Computed values

According to DFT-PBEsol, the Pt-Al compound Pt<sub>2</sub>Al<sub>3</sub> in No. 139 has a formation enthalpy of -0.83 eV atom⁻¹. When Pt2Al3 (P-3m1) is measured, the formation enthalpy is -475 kJ/mol (quoted from the de Boer and Pretorius compilations). According to r²SCAN-L, the Nb-Ru-Rh-Pt compound NbRuRhPt in No. 47 has a formation enthalpy of -0.50 eV atom⁻¹. At the rMS-RPBEl level, NbW4TiC6 in P-6m2 (remark: doubtful: it includes the strain energy of another functional's geometry) shows a formation enthalpy of -0.15 eV atom⁻¹. According to DFT-PBEsol, Al2AsSb in P-4m2 has a formation enthalpy of -0.24 eV atom⁻¹. According to vdW-DF3-opt2, InAl<sub>2</sub>BP<sub>4</sub> in No. 160 (remark: doubtful: it includes the strain energy of another functional's geometry) has a formation enthalpy of -0.23 eV atom⁻¹. According to DFT-r2SCAN, WF3 in C2/m (remark: doubtful: it includes the strain energy of another functional's geometry) has a formation enthalpy of -2.30 eV atom⁻¹. At the DFT-HSE06 level, the Ta-Ru-Al compound TaRuAl in No. 74 shows a formation enthalpy of -0.45 eV atom⁻¹. At the PET-OMAD-S (machine-learned potential) level, HfVTi2N4 in Cmmm shows a formation enthalpy of -1.73 eV atom⁻¹.